First-principles data

Within DFT-PBE, CoAu2In3 (space group P3m1) is found to have a total magnetic moment per atom of 0.2 μ_B/atom.
orthorhombic ordered AlP$_{0.4}$As$_{0.6}$ (space group Imm2) was studied in WC, where its computed lowest direct band-gap energy E$_{dir}$ equals 1.376 eV.
Within PBE+D3(BJ), orthorhombic Sb$_2$GeO$_5$ (space group Imm2) (remark: doubtful: the gap is so narrow that the bands may be inverted) is found to have a hole eff. mass (directional harmonic avg.) of 1.278 m0.
Within DFT-r2SCAN, Cr$_2$AlC MAX phase is found to have a computed band gap E$_g$ of 0.0 eV. In experiments on it, the band gap is 0 eV (MAX phase, a metal, no gap).
Within PBE+rVV10L, Mn2SSe (space group P4mm) (+1.5% biaxial strain in the (001) plane) is found to have a computed band gap E$_g$ of 0.7 eV.
trigonal ordered Ge$_{0.25}$Si$_{0.75}$C (space group P3m1) was studied in DFT-PBE, where its formation energy from the elements equals -0.1 eV per atom.
monoclinic In$_3$As$_2$Sb (space group Cm) was studied in PBE+D4, where its formation energy from the elements equals -0.1 eV per atom.
Within optB88-vdW, trigonal TiAsCl (space group P3m1) (+2% biaxial strain parallel to (0001)) is found to have a lowest zone-center optical phonon frequency (negative if imaginary) of 117.9 cm^-1.
TaNbO5 (space group Pm) (+2% uniaxial strain along [001]) was studied in MACE-MPA-0 (machine-learned potential), where its V/N equals 14 Å³ per atom.
Within DFT (LDA), WMo3N4 (space group P-6m2) (+3% uniaxial strain along [1-100]) is found to have a DOS within ~0.2 eV of E$_F$ of 0.373 states/eV per atom and a uniaxial stress (+ tensile, − compressive) of 15.96 GPa.
Within DFT-PBEsol, Cu3Au-type MnPt$_3$ is found to have a total magnetic moment per atom of 1.1 μ_B/atom. Experiment gives it a saturation moment per atom of 1.03 μB (Cu3Au type, 77 K).
A sheet of Mo2SSe3 (+4% uniaxial strain along a shortest lattice vector, other dimensions held) was studied in DFT-HSE06 (remark: doubtful), where its electron affinity (EA) equals 4.1 eV.
orthorhombic Pd$_2$Ni$_3$ (space group Immm) (in the ferromagnetic phase) was studied in DFT (LDA) (remark: doubtful: it includes the strain energy of another functional's geometry), where its formation energy from the elements equals 0.1 eV per atom.
M'-YTaO$_4$ (+3% biaxial strain parallel to (100)) was studied in DFT-PBEsol, where its computed lowest direct band-gap energy E$_{dir}$ equals 4.287 eV. Measurements on unstrained YTaO4 (C2/c) find an optical gap of 5.0 eV (single crystal, absorption edge from Tauc plots of polarized transmittance).
trigonal HfZr$_2$S$_6$ (space group P$\bar{3}$m1) was studied in r2SCAN+D3(BJ), where its formation energy from the elements equals -1.9 eV per atom.
Within rev-vdW-DF2, monoclinic Ge$_4$SSe$_2$Te (space group Pm) is found to have a V/N of 24 Å³ per atom.
orthorhombic Cu$_2$Al$_2$HfSnO$_8$ (space group Imm2) was studied in DFT-r2SCAN, where its V/N equals 11 Å³ per atom.
orthorhombic NbWTi2O8 (space group Immm, No. 71) was studied in DFT-PBEsol, where its DOS within ~0.4 eV of E$_F$ equals 0.514 states/eV per atom.
Within PW91, tetragonal Mn$_2$FeCo (space group P4mm) (-0.75% biaxial strain parallel to (110)) is found to have a DOS within ~0.2 eV of E$_F$ of 0.979 states/eV per atom, a ⟨v$_F$⟩ of 1.882 10⁵ m/s, a spin polarisation of the electronic states near the Fermi level of 55.30 % and a largest atomic spin magnetic moment of 2.585 μ_B.
Within DFT-PBE, monoclinic Cd$_5$MgS$_6$ (space group Cm) is found to have an electron band mass of 0.15 m0.
monoclinic MgH$_2$TeO$_5$ (space group C2/c) was studied in DFT-PBEsol, where its bulk elastic modulus equals 41 GPa.
A two-dimensional structure of WTe$_2$ (uniaxial ε = -3% along the shortest lattice translation) was studied in SCAN (remark: doubtful), where its hole eff. mass (directional harmonic avg.) equals 0.398 m0.
A two-dimensional structure of VMoSeTe$_3$ was studied in DFT-PBEsol, where its formation energy from the elements equals -0.4 eV per atom.
GeSi6C7 (space group I-4m2) (on the lattice of SnSi6C7) was studied in DFT-PBE, where its computed lowest direct band-gap energy E$_{dir}$ equals 1.475 eV.